Calculated properties

| compound | symmetry | case | method | remark | mean atomic volume [Å³ per atom] | experimental value |
|---|---|---|---|---|---|---|
| ordered Hg$_{0.5}$Zn$_{0.5}$S$_{0.5}$Se$_{0.5}$ | P3m1 | - | DFT (r2SCAN) | - | 24.4 | - |
| TiMoCo6 | Fm-3m | - | vdW-DF2 | - | 12.2 | - |
| Hg$_4$CoY$_5$ | P4/mmm | - | PET-OMat-S (machine-learned potential) | - | 24.5 | - |
| SrRhO3 | P63/mmc | - | DFT (PBEsol) | - | 12.9 | - |
| CoRuMo | P6$_3$/mmc | - | vdW-DF2 | - | 14.2 | - |
| Pb2CdSnTe4 | Imm2 | - | PET-MAD-S 1.6 (machine-learned potential) | - | 32.8 | - |
| CrLiCs$_2$H$_6$ | P$\bar{3}$m1 | AFM, alternating (10$\bar{1}$0) planes | DFT (r2SCAN) | - | 16.9 | - |
| Pd$_2$CoFe | P3m1 | - | SevenNet-l3i5 (machine-learned potential) | - | 13.7 | - |
| GdBaO$_6$I | P312 | - | DFT (PBEsol) | - | 16.8 | - |
| Be$_3$MgSe$_4$ | P$\bar{4}$3m | - | PET-OMAD-S (machine-learned potential) | - | 19.1 | - |
| ZrNb$_2$GeO$_8$ | I$\bar{4}$2m | - | DFT (r2SCAN) | - | 10.6 | - |
| ZnLi$_2$SiSe$_2$Te$_2$ | C2 | - | hybrid DFT (HSE06) | - | 25.4 | - |
| CoPdHf | I4mm | - | DFT (r2SCAN) | - | 15.7 | - |
| CuCNS | P6$_3$mc | uniaxial [1$\bar{1}$00] strain of -2.4% | WC | - | 16.5 | unstrained CuCNS (Pbca): volume 16.53 Å³/atom (diffraction) |
| ordered H$_3$In$_{0.5}$Ga$_{0.5}$NF$_3$ | Cm | (001)-plane biaxial strain: +2% | DFT (PBEsol) | - | 10.1 | - |
| ordered In$_{0.5}$Ga$_{0.5}$Te$_{0.5}$S$_{0.5}$ | Pm | Pm ordered phase, 0% dissimilar pairs | rev-vdW-DF2 | - | 28.9 | - |
| Cu$_2$Pt$_9$Cr | P4/mmm | - | DFT (r2SCAN) | doubtful | 14.6 | - |
| Co$_3$Mn | R$\bar{3}$m | - | GAM | - | 12.0 | - |
| tin disulfide (SnS$_2$) | R$\bar{3}$m | (10$\bar{1}$0)-plane biaxial strain: +1% | rev-vdW-DF2 | - | 23.4 | - |
| Mg4Sn3S7 | Imm2 | at 1.5 GPa | DFT (r2SCAN) | - | 20.5 | - |
| ZnYPS | R$\bar{3}$m | - | HSE06+D3 | - | 21.9 | - |
| ordered Ga$_{0.875}$Al$_{0.125}$Se$_{0.625}$S$_{0.375}$ | P3m1 | under 1 GPa | MACE-MPA-0+D3(BJ) (machine-learned potential) | - | 22.9 | - |
| neon (Ne) | Fm$\bar{3}$m | - | r2SCAN+D3(BJ)-ATM+SOC | - | 17.3 | - |
| Ga$_3$B$_3$As$_4$Bi$_2$ | P3m1 | - | DFT (PBEsol) | - | 20.5 | - |